Computed values

G0W0@r2SCAN run on KTaO3 (potassium tantalate) (R-3), start: r²SCAN finished: minimum direct band gap Eg (G0W0 on r2SCAN) = 7.18 eV, difference between the direct and fundamental band gaps (G0W0 from r2SCAN) = 0.14 eV [experiment: KTaO3 (Pm-3m): smallest direct gap 4.15 eV (295 K, spectroscopic ellipsometry)]